| Formula | Symmetry | Case | Theory | Remark | V/N [Å3/atom] | observed |
|---|---|---|---|---|---|---|
| NaNCO | R3m | +1.6% uniaxial strain along [0001] | PET-OMat-S (machine-learned potential) | - | 14.9 | unstrained NaNCO (R3m): volume 13.93 Å³/atom (diffraction) |
| tetragonal ZrO$_{2}$ | - | -1.2% biaxial strain in the (110) plane | rigid-ion Morse (force field) | doubtful | 10.8 | unstrained ZrO2 (P42/nmc): volume 11.16 Å³/atom (diffraction) |
| CdPO$_{3}$ | R3 | - | SevenNet-l3i5 (machine-learned potential) | - | 17.8 | - |
| WAsO$_{5}$ | Pnma | - | PBEsol | - | 15.3 | - |
| PtCrNa$_{4}$F$_{12}$ | R$\bar{3}$m | - | PBE | - | 14.1 | - |
| rock-salt AgCl | Fm-3m | -3% biaxial strain in the (110) plane | PET-OMAD-S (machine-learned potential) | - | 19.9 | unstrained AgCl (Fm-3m): volume 21.33 Å³/atom (diffraction) |
| Si$_{2}$SSe$_{3}$ | C2 | - | PBE | - | 26.3 | - |
| BaPbTi2O6 | Imm2 | - | PET-MAD-S 1.6 (machine-learned potential) | - | 12.8 | - |
| AlYIn$_{2}$N$_{4}$ | P3m1 | - | SevenNet-0 (machine-learned potential) | - | 15.4 | - |
| β-Si$_{3}$N$_{4}$ | P6$_{3}$/m | at 2 GPa | WC | - | 10.5 | Si3N4 (P63/m) at ambient pressure: volume 10.42 Å³/atom (diffraction) |
| TaSTe | P-6m2 | - | r2SCAN+rVV10 | - | 23.1 | - |
| ZrHfN$_{2}$F$_{2}$ | P$\bar{4}$m2 | +2% uniaxial strain along [110] | PBEsol | - | 11.4 | - |